| compound | symmetry | system | observed | method | remark | highest Γ-point phonon frequency [1/cm] |
|---|---|---|---|---|---|---|
| SiO2 | C2 | - | SiO2 (rutile (stishovite), P42/mnm): highest zone-centre phonon = 967 cm⁻¹ (Raman scattering) | HSE | without LO-TO splitting | 1235 |
| Cs2LiSb | F-43m | - | - | HSE | without LO-TO splitting | 144 |
| PbCdSn2Sb4 | I-4 | - | - | DFT-LDA | without LO-TO splitting | 171 |
| S | Cmcm | under 4 GPa | S (orthorhombic S8, Fddd) at ambient pressure: highest zone-centre phonon = 470 cm⁻¹ (powder, Raman) | HSE06+D3 | without LO-TO splitting | 783 |